Calculated properties

When Mg3Cu2ZnSi2 [P3m1] (with the lattice vectors of Mg3Ir2ZnSi2) is calculated with r2SCAN+rVV10, the density of states within about 0.2 eV of the Fermi level is 0.260 states/eV per atom.

When Sc3Ni2Zn [P4/mmm] is calculated with MACE-MPA-0 (machine-learned potential) (remark: without LO-TO splitting), the highest zone-center phonon frequency is 205 cm-1.

We ran HSE06 on Ti2PtAl3 [P3m1] and found that its calculated band gap is 0.0 eV.

When MgTaN2 [P4/mmm] is calculated with HSE06 (remark: doubtful: it includes the strain energy of another functional's geometry), the formation energy is -1.1 eV/atom.

We ran HSE06 on Sn7Se5Te2 [R-3m] (on the lattice of Pb7Se5Te2) (remark: doubtful: the gap is so narrow that the bands may be crossed or inverted) and found that its calculated band gap is 0.1 eV.

When HfTiNbAu [P4mm] is calculated with r2SCAN, the resistivity times mean free path, ρλ (in the basal plane) is 7.433 10⁻¹⁶ Ω m² and the resistivity times mean free path, ρλ (along c) is 12.17 10⁻¹⁶ Ω m².

We ran PET-OMAD-S (machine-learned potential) on Nb2W2C3 [R3m] and found that its elastic constant C44 is 70.93 GPa, its Poisson's ratio (Hill average) is 0.340, its longitudinal speed of sound in a polycrystal is 5.963 km/s, its transverse speed of sound in a polycrystal is 2.933 km/s and its elastic Debye temperature is 433.3 K.

We ran rMGGAC on Hf2ZrRh [P4/mmm] (remark: doubtful) and found that its mean Fermi velocity is 3.019 10⁵ m/s.

When Be2Zn2Te3S [Cm] is calculated with PBEsol, the mean electronic relative permittivity is 7.938 and the long-wavelength refractive index (mean over directions) is 2.817.

We ran AM05 on TaRu4CN4 [P3m1] and found that its density of states within about 0.2 eV of the Fermi level is 0.816 states/eV per atom.

When Ta3Nb3As3Sb2P [C2] (at 4 GPa) is calculated with PET-MAD-S 1.6 (machine-learned potential), the lowest optical phonon at the zone centre (negative if imaginary) is 84.64 cm⁻¹.

In experiments on BiNbO4 (P-1), the volume is 13.55 Å³/atom (diffraction). We ran PET-OMat-S (machine-learned potential) on BiNbO4 [Pbcn] and found that its volume is 15 Å³/atom.

When BaGa2Se2Te2 [Cccm] is calculated with PBEsol (remark: without LO-TO splitting), the highest zone-center phonon frequency is 258 cm-1.

When B5P3NSb [R3m] is calculated with PBEsol, the volume is 12 Å³/atom.

We ran HSE06 on Ag2BaSrSb2 [P-4m2] (with the lattice vectors of Na2BaSrSb2) and found that its calculated smallest direct gap is 0.788 eV.

Experiment gives TiAl2 (Cmmm) a volume of 16.09 Å³/atom (diffraction). We ran HISS on TiAl2 [P21/m] and found that its volume is 16 Å³/atom.